Calculated properties

According to PET-OMat-S (machine-learned potential), wurtzite ZnS [P63mc] (-3.6% biaxial strain in the (11-20) plane) has a volume per atom of 19.4 Å³ per atom. Experimentally, unstrained ZnS (P63mc) has a volume of 19.81 Å³/atom (diffraction).
According to DFT-PBE, orthorhombic HoLaMn2Co8 [Immm, No. 71] has a unit-cell parameter a of 4.892 Å, a b of 8.027 Å and a c lattice constant of 8.979 Å.
At the DFT (r2SCAN) level, monoclinic Sn4S5SeTe2 [Cm, No. 8] ((010)-plane biaxial strain: +4.5%) shows a calculated band-gap energy of 0.00 eV.
According to mBJ, monoclinic Zn4S3Te [Cm, No. 8] has a calculated lowest direct bandgap of 2.272 eV.
At the DFT-PBEsol level, hexagonal Ni [P6_3/mmc, No. 194] (initially P63/mmc) shows a net spin moment of 0.61 μB/atom. Measurements on Ni (fcc, Fm-3m) find a saturation moment per atom of 0.61 μB.
According to PET-OMat-S (machine-learned potential), Al6P2As3Sb [P3m1] has an enthalpy of formation of -0.21 eV/atom.
According to DFT (r2SCAN), Rb2PdC2 [P-3m1] has a volume per atom of 26.5 Å³ per atom. In the lab, Rb2PdC2 (P-3m1) shows a volume of 26.30 Å³/atom (diffraction).
At the DFT-PBE level, orthorhombic Ho3Fe2Rh2Ge4 [Immm, No. 71] shows a unit-cell parameter a of 3.918 Å, a b of 4.193 Å and a c lattice constant of 24.54 Å.
At the DFT (r2SCAN) level, cubic NbFe3 [Fm-3m, No. 225] shows a frequency of the lowest Γ-point optical mode (negative values denote imaginary frequencies) of 217.9 cm-1.
At the DFT-PBEsol level, orthorhombic WTiO4 [Pnc2, No. 30] shows a DOS within ~0.4 eV of EF of 0.639 states/eV per atom.
According to DFT-PBEsol, orthorhombic MoCoSi [Amm2, No. 38] ([001] axis strained uniaxially by +1.5%) has a longest Mo bond length in the first coordination shell of 2.915 Å and an average Poisson strain of -0.370 %.
According to DFT-PBEsol, Pb3Sn3WO12 [R3] has an enthalpy of formation of -1.61 eV/atom.
At the HSEsol level, ZrGeO4 [I-4m2] (+4.5% biaxial strain in the (110) plane) shows a calculated band-gap energy of 4.36 eV.
According to r2SCAN+D3(BJ), hexagonal VReS2Te2 [P-6m2, No. 187] (with the lattice vectors of MoReS2Te2) has a mean nearest-neighbor separation of 2.535 Å and an average V-site bond length (6 nearest neighbors) of 2.657 Å.
At the WC level, tetragonal Sc2V2CoCu [P4/mmm, No. 123] shows a net spin moment of 0.12 μB/atom.
At the PBEsol+D3(BJ) level, tetragonal BaBiO2Br [I4mm, No. 107] ([110] axis strained uniaxially by -2%) shows an energy relative to the unstrained structure of 3.075 meV atom⁻¹ and a σ_uniaxial (tensile > 0) of -2.325 GPa.
At the DFT-PBE level, In2GaAlN4 [Cm] shows a unit-cell parameter a of 12.50 Å, a b of 3.366 Å, a c lattice constant of 5.830 Å, a mass per unit volume of 5.852 g/cc, a mean nearest-neighbor separation of 1.982 Å and a conventional unit cell angle β of 117.8 deg.
According to DFT (LDA), rock-salt NiO ((001)-plane biaxial strain: +1.5%) (remark: not the ground state; doubtful) has a volume per atom of 8.4 Å³ per atom. Experimentally, unstrained NiO (Fm-3m) has a volume of 9.11 Å³/atom (diffraction).
At the SCAN level, an atomically thin sheet of Sn2Ge2S3Te (remark: doubtful: it includes the strain energy of another functional's geometry) shows an enthalpy of formation of -0.22 eV/atom.
According to PBE+D3(BJ), orthorhombic W3MoS8 [Imm2, No. 44] ((010)-plane biaxial strain: +1.5%) has a unit-cell parameter a of 3.200 Å, a b of 24.11 Å, a c lattice constant of 5.543 Å, a mass per unit volume of 7.020 g/cc, a mean nearest-neighbor separation of 2.414 Å and a shortest center-to-vertex distance in the S coordination polyhedron of 2.408 Å.
According to vdW-DF-cx, trigonal TaNbN2 [P3m1, No. 156] has a DOS within ~0.2 eV of EF of 0.252 states/eV per atom and an average vF of 3.235 10⁵ m/s.
According to DFT-PBEsol, cubic Ir [Fd-3m, No. 227] has a DOS within ~0.2 eV of EF of 1.737 states/eV per atom.
At the DFT (r2SCAN) level, monoclinic KLaSiS4 [P2_1/m, No. 11] ((001)-plane biaxial strain: +1.2%) shows a longest Si bond length in the first coordination shell of 2.130 Å and a lattice strain Δd/d0 of the (001) planes of -0.698 %.
At the DFT (r2SCAN) level, calcite CaCO3 [R-3c, No. 167] shows a hole effective mass (harmonic mean over directions) of 2.666 mₑ.